Computed values

With DFT (LDA), we obtain for GeIn2Te4 in R3m a formation energy of -0.23 eV per atom.
With DFT (r2SCAN), we obtain for Cd$_{2}$BiAsTe$_{6}$ in P31m, No. 157 a density of states within about 0.2 eV of the Fermi level of 0.550 states/eV per atom.
Calculations on Zn4Se2STe in Pm with DFT-PBEsol yield a calculated smallest direct gap of 0.735 eV.
Calculations on Cd$_{6}$ZnS$_{7}$ in Cm, No. 8 with PET-OMAD-S (machine-learned potential) (remark: without LO-TO splitting) yield a highest zone-center phonon of 306 cm⁻¹.
Calculations on ordered In$_{0.5}$Ga$_{0.5}$Te in I222, No. 23 (under biaxial strain of +1.6% in the (001) plane) with DFT-PBE yield an energy relative to the unstrained cell of 2.099 meV/atom and a mean in-plane stress, positive in tension of 0.679 GPa.
Calculations on W2Si3C5 in R3m (-2% uniaxial strain along [0001]) with PET-OMAD-S (machine-learned potential) yield an energy relative to the unstrained cell of 5.922 meV/atom and a uniaxial stress, positive in tension of -8.428 GPa.
In the lab, unstrained BaZrO3 (cubic perovskite, Pm-3m) shows a highest zone-centre phonon of 516 cm⁻¹ (single crystal, infrared reflectivity with Kramers-Kronig analysis). With DFT-PBEsol, we obtain for cubic BaZrO3 in Pm-3m (+1.5% biaxial strain in the (001) plane) (remark: without LO-TO splitting) a highest zone-center phonon of 506 cm⁻¹.
Calculations on TaNbCN in P3m1, No. 156 (under uniaxial strain of +1.2% in the [0001] direction) with DFT (r2SCAN) yield a lattice constant a of 2.994 Å, a lattice constant c of 5.800 Å, a density of 11.06 g/cm³, a mean distance to the nearest neighbour of 2.247 Å, a shortest distance from N to its first shell of neighbours of 2.260 Å and a longest distance from N to its first shell of neighbours of 2.277 Å.